[PBE] ZrGa [I41/amd]: cell volume per atom = 19 Å3/atom [expt.: volume 19.20 Å³/atom (diffraction)]
[HSEsol] orthorhombic GaK3As2 [Ibam]: E_form = -0.5 eV per atom